MgSiO3 (space group R3c), -2.4% biaxial strain in the (0001) plane
functional: PBE
cell volume per atom: 8.3 A^3/atom
experiment: unstrained MgSiO3 (Pbca): volume 10.41 Å³/atom (diffraction)

MgCdHgS3 (space group P3m1)
functional: LDA
bulk modulus B_0: 66 GPa

Mg3Cd (space group Pm-3m)
functional: PBEsol
c44: 23.28 GPa
VRH Poisson's ratio: 0.325
polycrystalline P-wave velocity: 4.274 km s⁻¹
transverse acoustic velocity v_T in polycrystalline form: 2.175 km s⁻¹
θ_D from elastic constants: 261.8 K
experiment: Mg3Cd (P63/mmc): Debye temperature 290 K (measured at about half the Debye temperature)

Ni2PtPd (space group C2/m), -3% biaxial strain parallel to (001)
functional: EAM (force field)
cell volume per atom: 12.6 A^3/atom

ordered Ge0.25Si0.75O2 (space group C2), +0.8% biaxial strain parallel to (001)
functional: LDA
longest Si–neighbour distance in the first coordination sphere: 1.619 Å
strain along the (001) plane normal: 0.138 %

FeNi3B3 (space group Cc), +1.6% biaxial strain parallel to (001)
functional: SevenNet-l3i5 (machine-learned potential)
E_strained − E_unstrained: 5.209 meV/atom
mean in-plane stress (negative in compression): 5.833 GPa

MgFe3Se4 (space group P-4m2), ferromagnetic (110) sheets with alternating magnetization
functional: HSE06
magnetic moment: 0.00 μ_B/atom

SrPbZrSnO6 (space group Pm)
functional: SevenNet-l3i5 (machine-learned potential)
cell volume per atom: 14.6 A^3/atom